Be4N2S [Fd-3m] by DFT-HSE06 => calculated smallest direct band-gap energy Eg,dir 4.66 eV
RbKBiNbO6 [Pc] by DFT-HSE06 => calculated smallest direct band-gap energy Eg,dir 0.64 eV, bandgap calculated with spin–orbit coupling (SOC) 0.68 eV
SrLaAlO4 [I4mm] by DFT-HSE06 => calculated smallest direct band-gap energy Eg,dir 4.77 eV, bandgap calculated with spin–orbit coupling (SOC) 4.53 eV
CdSnO3 [Pnma] by DFT-HSE06 => calculated smallest direct band-gap energy Eg,dir 2.61 eV, bandgap calculated with spin–orbit coupling (SOC) 2.61 eV, crystal density 7.68 g/cm³, decomposition energy (negative if stable) 28 meV/atom [measured: band gap = 3.0 eV (powder), density = 7.615 g/cm³ (perovskite type, X-ray cell volume)]
GeAs2Te4 [Pmn21] by DFT-HSE06 => calculated smallest direct band-gap energy Eg,dir 0.24 eV
MgZnSnIrSbO8 [P212121] by DFT-HSE06 => calculated smallest direct band-gap energy Eg,dir 1.85 eV, crystal density 6.76 g/cm³, decomposition energy (negative if stable) 77 meV/atom
Tm2SnS4 [Fd-3m] by DFT-HSE06 (remark: 4f levels left out) => calculated smallest direct band-gap energy Eg,dir 2.04 eV
RbLiCeO3 [Cmcm] by DFT-HSE06 => calculated smallest direct band-gap energy Eg,dir 4.27 eV, bandgap calculated with spin–orbit coupling (SOC) 4.08 eV